First-principles data

formula  symmetry  system  method  remark  result  lab value
GaAl3O6  R-3  R-3 order with 12% unlike pairs  SevenNet-0+D3(BJ) (machine-learned potential)  -  volume per atom 8.9 Å3/atom  -
cubic Hg₃PO₄I  P2₁3  -  DFT-PBEsol  -  volume per atom 17.3 Å3/atom  -
tetragonal LaCuOSe  P4/nmm  +2% biaxial strain in the (001) plane, other dimensions held  DFT-PBE  -  ΔE vs. the undeformed cell 8.285 meV atom⁻¹; mean biaxial stress (tension positive) 3.578 GPa  -
AsF5  I4/m  -  DFT (LDA)  doubtful: it relaxed to a cell whose proportions differ from the given one's by over 8%  volume per atom 11.3 Å3/atom  AsF5 (P63/mmc): volume 15.42 Å³/atom (diffraction)
monoclinic Mg₃CdZn₄O₈  Pm  -  DFT-PBE  -  unit-cell parameter a 5.317 Å; unit-cell parameter b 6.697 Å; unit cell dimension c 5.757 Å; D_calc 4.656 g cm⁻³; mean nearest-neighbour distance 2.000 Å; conventional-cell β 90.04 °  -
tetragonal IrGa₃  P4₂/mnm  -  DFT-PBE  -  volume per atom 18.3 Å3/atom  -
monoclinic Na₂P₂Te₃S₃  Cm  on the lattice of Ag2P2Te3S3  DFT-PBE  -  mean nearest-neighbour distance 2.334 Å; avg. NN distance at the Na site (4 neighbors) 3.063 Å  -
monoclinic Pt₂SSe₃  Pm  Pm order with 33% unlike pairs  r2SCAN+D3(BJ)  -  ΔHf -0.45 eV/atom  -
high-temperature V₃O₅  C2/c  -1% biaxial strain in the (001) plane  DFT-PBEsol  -  total magnetic moment per atom 0.60 μB/atom  -
SnI₂  -  ultrathin sheet, on the lattice of PbI2  hybrid DFT (HSE06)  -  calculated lowest direct bandgap 3.100 eV  -
tetragonal SrCaW₂Se₆  P4/mmm  -  PET-OMAD-S (machine-learned potential)  -  volume per atom 24.1 Å3/atom  -
monoclinic In₂Ga₂N₃As  Pm  -0.75% uniaxial strain along [100]  DFT-PBE  -  unit-cell parameter a 5.820 Å; unit-cell parameter b 3.590 Å; unit cell dimension c 6.295 Å; D_calc 6.137 g cm⁻³; mean nearest-neighbour distance 2.076 Å; minimum distance from N to its nearest neighbors 1.955 Å  -
monoclinic TiSnSe₄  P2/m  -  optB88-vdW  without LO-TO splitting  highest-frequency Γ mode without LO–TO splitting 253 cm-1  -
WP  P-6m2  -  DFT-PBEsol  without LO-TO splitting  highest-frequency Γ mode without LO–TO splitting 406 cm-1  -
orthorhombic Li₂Si₂O₅  Ccc2  +3% biaxial strain in the (001) plane, other dimensions held  DFT-PBEsol  -  calculated lowest direct bandgap 5.097 eV  -
Rb2Ni3S4  Fmmm  -  PET-OMat-S+D3(BJ) (machine-learned potential)  -  volume per atom 21.3 Å3/atom  -
tetragonal NaGaSe₂  I4̄2d  -  PET-OMat-S (machine-learned potential)  -  GH 9.64 GPa; Young's modulus (Voigt–Reuss–Hill average) 25.88 GPa; single-crystal elastic constant C11 55.02 GPa; single-crystal elastic constant C12 21.09 GPa; single-crystal elastic constant C13 24.70 GPa; single-crystal elastic constant C33 24.12 GPa  -
monoclinic La₄CuAlO₈  C2/m  -  r2SCANh  -  calculated band gap 1.24 eV  -
tetragonal CdHgSe₂  P4̄m2  +1% biaxial strain in the (001) plane  revPBE  -  volume per atom 31.6 Å3/atom  -
YInN2  C2/m  C2/m order  PET-OMat-S (machine-learned potential)  -  S-wave velocity of the polycrystalline material 3.601 km s⁻¹; Debye temperature (elastic) 494.0 K  -
cubic Y₃Ni₆Si₂  Im3̄m  +1.2% uniaxial strain along [111]  DFT-PBEsol  doubtful: the average over energy may be far from the value at the Fermi level itself, and can even change the other way  near-Fermi-level density of states (DOS, window half-width ≈ 0.4 eV) 0.783 states/eV per atom  -
monoclinic CrTi₂VC₄  C2/m  -  DFT (LDA)  -  near-Fermi-level density of states (DOS, window half-width ≈ 0.2 eV) 0.473 states/eV per atom  -
MgIn2Se4  Fd-3m  -  PBE+D3(BJ)  doubtful  one-third of the trace of the high-frequency dielectric tensor 7.841; direction-averaged n(0) 2.800  -
tetragonal Cd₄SnSiO₈  I4̄  +0.75% uniaxial strain along [001]  DFT-PBE  -  ΔE vs. the undeformed cell 0.133 meV atom⁻¹; uniaxial stress (tension positive) 0.349 GPa  -
orthorhombic Fe₂Co₂PdNi₃  Pmm2  +3% biaxial strain in the (001) plane, other dimensions held  DFT-PBE  -  total magnetic moment per atom 1.43 μB/atom  -
trigonal SiSSe  P3m1  -  PBE+D3(BJ)  -  average electron effective mass 0.32 m0  -
orthorhombic In₄TeSe₂S  Fmm2  -  LAK  -  average electron effective mass 0.40 m0  -
MoSe2  Pa-3  -  DFT-PBEsol  doubtful  largest single-site spin moment (m_max) 1.391 μ_B  -
monoclinic La₂Y₃LuO₉  Cm  -1% biaxial strain in the (100) plane  DFT-PBE  -  volume per atom 14.7 Å3/atom  -
cubic PbGe  F4̄3m  on the lattice of SnGe  WC  -  near-Fermi-level density of states (DOS, window half-width ≈ 0.2 eV) 0.133 states/eV per atom  -
tetragonal BaSrHf₂O₆  P4/mmm  +2.4% shear strain between [110] and [001]  SCAN  doubtful: the result may have an error that comes from the set-up or the analysis  average electron effective mass 0.48 m0  -
hexagonal WMoS₄  P6̄m2  +2.25% biaxial strain in the (0001) plane  DFT (LDA)  -  one-third of the trace of the high-frequency dielectric tensor 12.67  -